niobium tungsten carbide (NbWC) [P4/nmm]; SevenNet-0 (machine-learned potential); VRH shear modulus G: 79.48 GPa; Young's modulus (Voigt–Reuss–Hill average): 217.3 GPa; elastic stiffness constant C11: 346.3 GPa; elastic stiffness constant C12: 255.2 GPa; elastic stiffness constant C13: 214.6 GPa; elastic stiffness constant C33: 395.4 GPa
Ti₂CN [R3m]; GGA-PBEsol; bulk resistivity × MFP, basal plane: 12.44 10⁻¹⁶ Ω m²; ρλ product along [001]: 12.54 10⁻¹⁶ Ω m²
zinc silicon nitride [R3̄m], ε_biax = +0.8% in the (0001) plane; mBJ; CBM effective mass: 0.46 m0
K [Im-3m]; r²SCAN; density of states within about 0.2 eV of the Fermi energy: 0.721 states/eV per atom; Fermi velocity averaged over the Fermi surface: 8.695 10⁵ m/s; intraband plasma frequency ωp (isotropic average): 4.237 eV; product of resistivity and electron mean free path, averaged over directions: 22.98 10⁻¹⁶ Ω m² [measured: plasma energy 3.94 eV (from optical plasma edge, core polarisation neglected)]
NiRu₂Ga₃ intermetallic [P3̄m1]; GGA-PBEsol; ρ: 10.09 g/cm^3; average distance from each atom to its closest neighbor: 2.528 Å; cell parameter a: 4.185 Å; lattice constant c: 5.103 Å; average distance from Ru to its 8 nearest neighbors: 2.559 Å; average distance from Ni to its 8 nearest neighbors: 2.559 Å
Al₂Nb₄CN [P3̄m1]; r²SCAN; formation energy per atom: -0.72 eV atom⁻¹
GeSi3 [P-4m2], -0.8% biaxial strain in the (001) plane; GFN1-xTB (tight binding); cell volume per atom: 22.4 Å3/atom
Pt₂La intermetallic [Fd3̄m], with the lattice vectors of Mg₂La; GGA-PBEsol; average distance from each atom to its closest neighbor: 3.245 Å; average distance from the Pt site to its 6 nearest neighbors: 3.068 Å
cubic columbium carbide; GGA-PBEsol; density of states within about 0.2 eV of the Fermi energy: 0.361 states/eV per atom; Fermi velocity averaged over the Fermi surface: 8.164 10⁵ m/s; intraband plasma frequency ωp (isotropic average): 7.558 eV; product of resistivity and electron mean free path, averaged over directions: 7.111 10⁻¹⁶ Ω m²
rock-salt ZrN [Fm-3m]; GGA-PBEsol; cell volume per atom: 11.8 Å3/atom [measured: volume 11.99 Å³/atom (diffraction)]
barium copper oxide (BaCu₂O₂) [I4/mmm]; MACE-MPA-0 (machine-learned potential) (remark: without LO-TO splitting); highest-frequency Γ mode without LO–TO splitting: 354 cm^-1
sodium phosphide (NaP₃) [R3̄m]; PET-OMat-S (machine-learned potential) (remark: doubtful: it relaxed to a cell whose proportions differ from the given one's by over 8%); cell volume per atom: 32.5 Å3/atom
B2 MgSc [Pm-3m]; GGA-PBEsol; density of states within about 0.2 eV of the Fermi energy: 1.219 states/eV per atom; Fermi velocity averaged over the Fermi surface: 3.091 10⁵ m/s; VRH shear modulus G: 30.03 GPa; Young's modulus (Voigt–Reuss–Hill average): 75.58 GPa; elastic stiffness constant C11: 67.20 GPa; elastic stiffness constant C12: 44.58 GPa
tantalum ruthenium nitride (TaRuN) [P4/nmm]; PET-OMAD-S (machine-learned potential) (remark: without LO-TO splitting); highest-frequency Γ mode without LO–TO splitting: 588 cm^-1
NiCu₂Al intermetallic [F4̄3m]; GGA-PBEsol; bulk modulus B0: 169 GPa
TiPtAl2 [P3m1]; PET-MAD-S 1.6 (machine-learned potential); VRH shear modulus G: 55.06 GPa; Young's modulus (Voigt–Reuss–Hill average): 144.2 GPa; elastic stiffness constant C11: 178.8 GPa; elastic stiffness constant C12: 92.77 GPa; elastic stiffness constant C13: 79.83 GPa; elastic stiffness constant C33: 293.6 GPa
MgTiB4 [Pmmm]; GGA-PBEsol; isotropic aggregate VP: 11.27 km s⁻¹; polycrystalline transverse sound velocity: 7.284 km s⁻¹; Debye temperature from elastic constants: 1151 K
ScYN2 [P4/nmm]; SevenNet-0 (machine-learned potential); elastic stiffness constant C44: 100.6 GPa; Voigt-Reuss-Hill Poisson ratio ν_VRH: 0.265; isotropic aggregate VP: 7.891 km s⁻¹; polycrystalline transverse sound velocity: 4.464 km s⁻¹; Debye temperature from elastic constants: 624.3 K
hexagonal ReB2 [P63/mmc], -0.5% uniaxial strain along [0001]; GGA-PBEsol; density of states within about 0.2 eV of the Fermi energy: 0.207 states/eV per atom; intraband plasma frequency ωp (isotropic average): 6.128 eV; unscreened plasma energy in the basal plane: 4.594 eV; unscreened plasma frequency along c: 8.394 eV; product of resistivity and electron mean free path, averaged over directions: 10.88 10⁻¹⁶ Ω m²; bulk resistivity × MFP, basal plane: 17.15 10⁻¹⁶ Ω m²
BAlNP [Pmm2]; optB88-vdW; theoretical VBM–CBM gap: 0.00 eV
triniobium aluminide [Immm]; r²SCAN; theoretical VBM–CBM gap: 0.00 eV [measured: Nb3Al (Pm-3n): band gap 0 eV (a metal, no gap)]
B1 barium monotelluride; GGA-PBEsol; bulk modulus B0: 32 GPa [measured: bulk modulus 29.4 GPa (high-pressure x-ray diffraction)]
rutile iridium(IV) oxide, at a pressure of 6 GPa; GGA-PBEsol; density of states within about 0.2 eV of the Fermi energy: 0.461 states/eV per atom; VRH shear modulus G: 98.83 GPa; Young's modulus (Voigt–Reuss–Hill average): 269.5 GPa; elastic stiffness constant C11: 354.3 GPa; elastic stiffness constant C12: 315.7 GPa; elastic stiffness constant C13: 247.0 GPa
alpha-ThSi2-type LaSi2 [I41/amd]; GGA-PBEsol; cell volume per atom: 21.0 Å3/atom